First-principles data

Sc₂Se₂S [Immm, No. 71] by r2SCAN -> static dielectric constant 21
Ta₂V₂Si₄Sb₃P [I4mm, No. 107] by BEEF-vdW -> formation energy -0.3 eV/atom
InGa₅Te₃Se₃ [Cm, No. 8] by HLE17 -> hole mass (harmonic mean over directions) 0.501 m_e
Zr₂MoAu [P4/mmm, No. 123] by PET-OMAD-S (machine-learned potential) -> formation energy -0.4 eV/atom
beta-gallium monosulfide, P63/mmc symmetry prior to optimization by PBEsol+D3(BJ) -> calculated smallest direct gap 1.608 eV [measured: smallest direct gap = 3.05 eV]
RbCsPtF₆ [P312, No. 149] by SOGGA -> calculated band gap 2.6 eV
Si7C [P-4m2], -1.6% biaxial strain in the (110) plane by LAK -> volume 17 Å³/atom
Mg₂SeTe [I4̄2d, No. 122], +1.5% (100) biaxial strain by HSE06 -> calculated band gap 3.2 eV
Al₄AsSb₃ [Pmm2, No. 25] by HISS -> calculated smallest direct gap 1.710 eV
ScCuMnGe2 [I-4m2], on the lattice of YCuMnGe2 by HSE06 -> magnetic moment 0.8 μB/atom
Hf₆NiGe₂ [P6̄2m, No. 189], +1% uniaxial deformation along [0001], cell otherwise fixed by HSE06 -> calculated band gap 0.0 eV
In₂AlNSb₂ [P3m1, No. 156], at 2 GPa by r2SCAN -> density of states within about 0.2 eV of the Fermi level 0.161 states/eV per atom, Drude plasma energy (mean over directions) 2.177 eV, Drude plasma energy (in the basal plane) 2.360 eV, Drude plasma energy (along c) 1.756 eV, resistivity times mean free path, ρλ (mean over directions) 60.48 10⁻¹⁶ Ω m², resistivity times mean free path, ρλ (in the basal plane) 52.85 10⁻¹⁶ Ω m²